DFT results

When Ca2FeO6Pb (#87) is calculated with CHGNet 0.3.0 (machine-learned potential) (remark: not the ground state), the average volume per atom is 12.9 A^3/atom.
When CaIn6Sc (#123) is calculated with PET-OMat-S (machine-learned potential) (remark: without LO-TO splitting), the top zone-centre optical mode is 172 cm^-1.
When BiInS3 (#160) is calculated with DFT-LDA, the average volume per atom is 23.0 A^3/atom.
We ran PBEsol+U on CuF6Y (#148) (remark: doubtful) and found that its effective mass of electrons is 2.11 m_e.
When LaGa2 (P6/mmm) (-3.6% biaxial strain in the (11-20) plane) is calculated with r2SCAN meta-GGA, the lowest zone-centre optic mode frequency (negative when imaginary) is 80.93 cm^-1.
When MnPt9Sc2 (#139) (I4/mmm-ordered, unlike-pair fraction 67%) is calculated with r²SCAN+rVV10 (remark: not the ground state; doubtful: it includes the strain energy of another functional's geometry), the heat of formation is -0.90 eV/atom.
We ran HSE06+D3(BJ) on C14H12N2S4 (P-1) (remark: doubtful) and found that its effective mass of electrons is 2.03 m_e.
When HfO6Pb2Ti (#123) is calculated with r2SCAN meta-GGA, the unit-cell edge length a is 4.049 Å, the lattice parameter c is 8.017 Å, the theoretical density is 9.310 g/cc and the nearest-neighbor distance averaged over all atoms is 2.145 Å.
When Ca3NiO4 (#167) is calculated with HSE06+BSE, the EB of the lowest-lying direct exciton is 2.807 eV.
When Cd4SSe2Te (#123) is calculated with PET-MAD-S 1.6 (machine-learned potential), the heat of formation is -0.59 eV/atom.
When Hf3S5Se (#8) ([010], [100] shear strain component = +2.25%) is calculated with HLE17 (remark: doubtful), the effective mass of electrons is 0.68 m_e.
When Al5Co2Ir2Ni (#2) (ordered variant in C2/m) is calculated with HSEsol, the net magnetic moment μ is 0.22 μB/atom.
We ran HSE06 hybrid DFT on chalcopyrite MgP2Si and found that its effective mass of electrons is 0.34 m_e.
We ran DFT (PBEsol) on Mg4Se5Zn (#160) and found that its Debye temperature derived from elastic moduli is 243.4 K.
We ran HSE06 hybrid DFT on Ba2In2O5 (#46) and found that its computed band gap is 2.19 eV. Measurements on it find an optical gap of 2.94 eV (at an unstated temperature, by diffuse reflectance spectroscopy, on a polycrystal).
When Mo3NbS8 (#44) is calculated with HSE06+D3(BJ), the near-Fermi-level density of states (DOS, window half-width ≈ 0.4 eV) is 0.199 states/eV per atom.